Calculated properties

When Cr₂SbBr₂I (Pmm2) is calculated with HSE03, the magnetic moment is 1.07 μ_B/atom. When a neutral H interstitial in szomolnokite (H2FeSO5) (C2/c) (36-atom cell) is calculated with GGA-PBEsol (remark: not the ground state), the largest host-atom relaxation distance is 0.371 angstrom. When Nb₂TaN₃ (R32) (-1% biaxial strain in the (0001) plane) is calculated with HSE, the calculated HOMO-LUMO gap is 0.143 eV. We ran MACE-MPA-0 (machine-learned potential) on neutral interstitial O (Oᵢ) in Zr₂CO (P4/mmm) (supercell size: 32 atoms, reference: pure elements) and found that its formation enthalpy is -1.79 eV. We ran GGA-PBEsol on a Sn dopant on an As site (SnAs) in PdAs₂ (Pa-3) (substitution level 1/16) and found that its N(E) within ~0.4 eV of EF is 0.339 states/eV per atom. When WN (P6₃mc) is calculated with r²SCAN, the N(E) within ~0.4 eV of EF is 0.635 states/eV per atom. When Ti₃TaSi₄ (Pmmm) is calculated with LDA (VWN), the N(E) within ~0.4 eV of EF is 0.592 states/eV per atom. When a neutral missing Zn atom (VZn) (site 1 of 4) in Zn₄Mg₃S₆Se (P1) (28 atoms/cell) is calculated with GGA-PBEsol, the average outward displacement of the defect's nearest neighbors is -0.027 angstrom and the largest host-atom relaxation distance is 0.115 angstrom. We ran GGA-PBE on Ge₇C (P-43m) and found that its N(E) within ~0.4 eV of EF is 0.131 states/eV per atom, its G_VRH is 48.97 GPa, its polycrystalline Young's modulus (Hill) is 119.7 GPa, its max. Γ phonon freq. (computed cell) is 472.9 1/cm, its mixing energy relative to C and Ge in the Fd-3m structure is 304.3 meV atom⁻¹ and its ν (Hill average) is 0.222. We ran r2SCAN+D3(BJ) on neutral Ta on the Zr site (TaZr) in ZrTaS₄ (P2/m) (24 atoms/cell) and found that its N(E) within ~0.4 eV of EF is 0.384 states/eV per atom. When the (010) surface of CdAs (Pbca) (d_slab = 11.7 Å) is calculated with PBE+D3, the electron affinity (EA) is 4.00 eV. We ran GGA-PBEsol on the (100) surface of CuCa₂O₂Cl₂ (I4/mmm) (d_slab = 5.7 Å) and found that its average nearest-neighbour interatomic distance is 2.281 angstrom, its film thickness t from the outermost nuclear positions is 4.001 angstrom and its minimum interatomic distance is 1.904 angstrom. We ran GGA-PBEsol on an In dopant on a Sn site (InSn) in Ge₅Sn (I-4m2) (substitution level 1/5) and found that its N(E) within ~0.4 eV of EF is 0.147 states/eV per atom. When the (001) surface of Ta₃Ge₄Si₂ (C222) (d_slab = 6.7 Å) is calculated with GGA-PBEsol, the surface energy per unit area is 2.04 J m-2. We ran GGA-PBE on the (001) surface of Al₄Ni₃ (C2/m) (d_slab = 13.7 Å) and found that its surface energy per unit area is 1.40 J m-2. When the (100) surface of CuNaSe (P4/nmm) (d_slab = 4.0 Å) is calculated with r²SCAN, the electron affinity (EA) is 2.36 eV. When the (10-10) surface of TiHf₂CN₂ (P-3m1) (d_slab = 11.0 Å) is calculated with PET-OMat-S (machine-learned potential), the surface energy per unit area is 2.59 J m-2. We ran GGA-PBE on the (0001) surface of Cd₂SrAs₂ (P-3m1) (d_slab = 7.3 Å) and found that its ionization potential is 4.20 eV. We ran HSE06@PBE on a nanosheet of PAsO₄ and found that its electron affinity (EA) is 3.79 eV. When YGdGe₂ (Amm2) is calculated with r²SCAN, the N(E) within ~0.2 eV of EF is 0.498 states/eV per atom, the ⟨vF⟩ is 4.473 10⁵ m/s, the spin polarization around the Fermi energy is -7.70 % and the largest single-site spin moment (m_max) is 7.132 Bohr magnetons. When In (Im-3m) is calculated with GGA-PBE, the cell length a is 3.814 angstrom, the density is 6.873 g/cm3, the average nearest-neighbour interatomic distance is 3.303 angstrom and the minimum interatomic distance is 3.303 angstrom. When In (distorted ccp, I4/mmm) is measured, the density is 7.31 g/cm³. We ran GGA-PBEsol on scheelite-type ZrGeO₄ and found that its average volume per atom is 10.4 Å3/atom. Measurements on it find a volume of 10.41 Å³/atom (diffraction). We ran MACE-MPA-0 (machine-learned potential) on the (11-20) surface of Cd2SeTe (R3m) (6.7 Å film) and found that its surface energy per unit area is 0.21 J m-2. We ran RPBE+D3 on the (110) surface of CdTe (d_slab = 7.0 Å) (remark: doubtful: it includes the strain energy of another functional's geometry) and found that its surface energy per unit area is 0.37 J m-2. When neutral P on the Al site (PAl) in AlIn₂P₃ (P3m1) (24 atoms/cell) is calculated with GGA-PBEsol, the average outward displacement of the defect's nearest neighbors is -0.014 angstrom and the largest host-atom relaxation distance is 0.174 angstrom. When Y₃LiS₃Te₂ (P-62m) is calculated with GGA-PBEsol, the max. Γ phonon freq. (computed cell) is 449.8 1/cm. When a Sb dopant on a Ti site (SbTi) in vacancy-ordered double perovskite TiRb₂Cl₆ (Fm-3m) (substitution level 1/4) is calculated with GGA-PBE, the substitutional energy is 4.30 eV. When a nanosheet of Fe₂AsCl (P4mm) (2-layer stack) is calculated with GGA-PBEsol, the magnetic moment is 1.17 μ_B/atom. We ran BLYP on the (100) surface of MgLi₂ (Cmcm) (d_slab = 9.8 Å) and found that its electron work function is 2.53 eV. We ran GGA-PBE on the (10-10) surface of wurtzite AlSb (d_slab = 15.2 Å) and found that its surface energy per unit area is 0.47 J m-2. We ran HSE on the (100) surface of HfO2 (P42/nmc) (10.8 Å film) (remark: doubtful: the cells may differ in a second way, such as a distortion that only some of them made, so their differences needn't come from the stated change) and found that its calculated band gap is 5.45 eV. Experiment gives bulk HfO2 (phase not stated) a band gap of 5.65 eV (300 K). We ran r²SCAN on Pt₃ZrSi₄ (Pm) and found that its cell length a is 5.701 angstrom, its unit-cell parameter b is 3.648 angstrom and its c-axis lattice parameter is 6.245 angstrom.